Calculated properties

HSE06+D3(BJ) run on InGa3Te2S2 (P3m1), at 1.5 GPa finished: computed smallest direct gap = 0.692 eV
HSE06 hybrid DFT run on ordered In0.5Ga0.25Al0.25As0.75P0.25 (Cm, No. 8) finished: cell volume per atom = 24.9 Å3/atom
PBEsol+DMFT run on Ge1 Mn3 (I4/mmm, No. 139) (remark: not the ground state) finished: largest persistent d-electron local moment in the paramagnet = 2.015 μ_B, instantaneous d-shell moment (maximum over sites) = 2.627 μ_B
r2SCAN+rVV10 run on Hf1 Pt1 Re1 Se6 (P3m1, No. 156) finished: enthalpy of formation = -0.66 eV atom⁻¹
r2SCAN meta-GGA run on ordered ZrTa0.5Nb2.5O6 (P1, No. 1) finished: cell volume per atom = 14.0 Å3/atom
GW (G0W0 from r2SCAN) run on ordered Mg0.25Zn0.75S0.5Te0.5 (C2, No. 5), under uniaxial strain of +1.6% in the [100] direction, other dimensions fixed finished: computed smallest direct gap = 2.911 eV
Stillinger-Weber (force field) run on Hg2SeTe (R3m), +1.5% biaxial strain in the (11-20) plane (remark: without LO-TO splitting) finished: top zone-centre optical mode = 205 cm⁻¹
PET-OMat-S (machine-learned potential) run on Al4N3As (Pmm2) finished: cell volume per atom = 12.9 Å3/atom
r2SCAN meta-GGA run on Ag3 F1 O4 S1 (P-43m, No. 215) finished: computed smallest direct gap = 2.274 eV
DFT (PBEsol) run on Al3P2N (I-4m2) finished: frequency of the lowest Γ-point optical mode (negative values denote imaginary frequencies) = 119.6 cm⁻¹
r2SCAN+rVV10 run on Ga1 Ru4 Sc2 Zn1 (P4/mmm, No. 123) (remark: doubtful: it includes the strain energy of another functional's geometry) finished: enthalpy of formation = -0.31 eV atom⁻¹
DFT (PBEsol) run on ordered Mg0.25Hg0.25Zn0.5Te (P3m1, No. 156), (0001) biaxial strain, ε∥ = -3%, ε⊥ = 0 finished: frequency of the lowest Γ-point optical mode (negative values denote imaginary frequencies) = 19.92 cm⁻¹
r2SCAN meta-GGA run on ordered In0.2Al0.8As0.8Sb0.2 (Imm2, No. 44) finished: harmonic mean of the directional hole effective masses = 0.241 m0, modulus of rigidity (Hill average) = 38.40 GPa, Hill-averaged Young's modulus = 96.95 GPa, Voigt-Reuss-Hill Poisson ratio ν_VRH = 0.262, theoretical Vickers hardness (Hv, empirical model) = 5.799 GPa
DFT (PBEsol) run on N4 Nb4 O1 S3 (P1, No. 1) finished: cell volume per atom = 13.3 Å3/atom
LAK run on Cs1 K2 Nb3 O9 (P3m1, No. 156) (remark: doubtful: it includes the strain energy of another functional's geometry) finished: mixing enthalpy with respect to R3m KNbO3 and R3m CsNbO3 = 25.03 meV per atom
Stillinger-Weber (force field) run on ordered Hg0.6Zn0.4Se (R3m, No. 160) finished: second-order elastic constant C44 = 17.63 GPa, Voigt-Reuss-Hill Poisson ratio ν_VRH = 0.332, longitudinal wave velocity of the polycrystalline aggregate = 3.463 km/s, transverse sound velocity vt of the polycrystalline aggregate = 1.739 km/s, Debye temperature (elastic) = 196.4 K
DFT (PBEsol) run on Ge1 Mn1 N2 (P63/mmc, No. 194) finished: second-order elastic constant C13 = 125.3 GPa, second-order elastic constant C33 = 515.3 GPa, second-order elastic constant C44 = 101.4 GPa, maximum local spin moment = 2.182 μ_B, Voigt-Reuss-Hill Poisson ratio ν_VRH = 0.256, longitudinal wave velocity of the polycrystalline aggregate = 7.125 km/s; vs lab value: Ge1 Mn1 N2 (phase not stated): ordered moment = 4.8 μB (for Mn, 4.2 K)
HSE06 hybrid DFT run on Al1 Cu1 Pt1 Rh1 (Pmmm, No. 47) finished: frequency of the lowest Γ-point optical mode (negative values denote imaginary frequencies) = 89.52 cm⁻¹
DFT (PBEsol) run on ordered Sr0.5Ca0.5PdO3 (Amm2, No. 38) finished: transverse sound velocity vt of the polycrystalline aggregate = 3.421 km/s, Debye temperature (elastic) = 502.6 K
r2SCAN meta-GGA run on ordered Hg0.25Cd0.75Te (Amm2, No. 38) finished: frequency of the lowest Γ-point optical mode (negative values denote imaginary frequencies) = 20.60 cm⁻¹, mean κ_lat (T = 300 K) = 1.817 W/m·K, direction-averaged lattice contribution to the thermal conductivity at 300 K with every element isotopically pure = 1.828 W/m·K
DFT (PBEsol) run on CrIr5 (P-62m) finished: a = 4.685 Å, unit-cell edge length c = 4.295 Å, ρ = 20.61 g/cm³, average distance from each atom to its closest neighbor = 2.649 Å
rVV10 run on Br1 N1 Ti1 (R-3m, No. 166) finished: cell volume per atom = 16.6 Å3/atom; vs lab value: Br1 N1 Ti1 (Pmmn): volume = 18.26 Å³/atom (diffraction)
PET-OMat-S (machine-learned potential) run on chalcopyrite AgInS2 (I-42d) finished: ω_max(Γ) of the simulation cell = 297.7 cm⁻¹
HSE06 hybrid DFT run on Cd1 K1 Na1 Se2 (I-4m2, No. 119) finished: conduction-band effective mass = 0.20 m0